Volume, by material and method

Gd4Zn5Ge6 (Cmc21): experiment: 20.38 Å³/atom (diffraction) | calculated: PBE+U 20.74 Å³/atom; r2SCAN 20.23 Å³/atom
γ-In2Se3 (P61): experiment: 28.22 Å³/atom (diffraction) | calculated: HSE06 30.24 Å³/atom; r2SCAN 29.89 Å³/atom; PBEsol 28.72 Å³/atom
ErPO4 (I41/amd): experiment: 11.73 Å³/atom (diffraction) | calculated: r2SCAN 11.62 Å³/atom; LDA 11.22 Å³/atom; PBEsol 11.57 Å³/atom
AuCu3-type ThSn3 (Pm-3m): experiment: 26.31 Å³/atom (diffraction) | calculated: r2SCAN 26.69 Å³/atom; rSCAN 26.65 Å³/atom; PBE 26.99 Å³/atom
C12H10Hg (P21/c): experiment: 10.42 Å³/atom (120 K, diffraction) | calculated: r2SCAN+rVV10 9.89 Å³/atom
SrCeN2 (R-3m): experiment: 17.00 Å³/atom (diffraction) | calculated: PBE 17.35 Å³/atom; r2SCAN 17.14 Å³/atom; PBEsol 16.76 Å³/atom
Cu2Te2O5Br2 (P-4): experiment: 17.80 Å³/atom (diffraction) | calculated: r2SCAN 18.12 Å³/atom; r2SCAN+U 18.15 Å³/atom
LaCuS2 (P21/c): experiment: 20.86 Å³/atom (diffraction); 20.70 Å³/atom (diffraction) | calculated: PBE 20.95 Å³/atom; PBEsol 19.81 Å³/atom; HSE06 20.77 Å³/atom
Cs2KTiF6 (Fm-3m): experiment: 18.93 Å³/atom (diffraction) | calculated: r2SCAN 18.81 Å³/atom; PBEsol 18.48 Å³/atom; r2SCAN-L 18.68 Å³/atom
LuNi4 (P3112): experiment: 13.92 Å³/atom (diffraction) | calculated: r2SCAN 13.05 Å³/atom
C6H18N4O7S2 (P-1): experiment: 8.77 Å³/atom (diffraction) | calculated: r2SCAN+rVV10 8.5 Å³/atom
Nb3Ga2 (P4/mbm): experiment: 16.77 Å³/atom (diffraction) | calculated: PBEsol 16.4 Å³/atom; HSE06 16.62 Å³/atom; LDA 16.03 Å³/atom
B2 TmIn: experiment: 26.14 Å³/atom (diffraction) | calculated: r2SCAN 25.19 Å³/atom; PBE 25.77 Å³/atom
CeSF (P4/nmm): experiment: 18.58 Å³/atom (diffraction); 18.45 Å³/atom (diffraction) | calculated: r2SCAN 18.39 Å³/atom; PBE 18.43 Å³/atom; PBEsol 17.32 Å³/atom
EuAg5 (P6/mmm): experiment: 21.17 Å³/atom (diffraction) | calculated: PBEsol 20.31 Å³/atom; r2SCAN 21.2 Å³/atom; PBE 21.79 Å³/atom
CsInTe2 (C2/c): experiment: 42.56 Å³/atom (293 K, diffraction) | calculated: PBE0 44.54 Å³/atom; HSE06 44.67 Å³/atom; r2SCAN 44.46 Å³/atom